Sc2VO5 (I-4): theory against experiment

### Lattice constant a
| source | value | notes |
|---|---|---|
| DFT (r2SCAN) | 7.775 Å | calculated |
| expt. | 7.79 Å | 296 K, diffraction |

### Lattice constant c
| source | value | notes |
|---|---|---|
| DFT (r2SCAN) | 14.54 Å | calculated |
| expt. | 14.605 Å | 296 K, diffraction |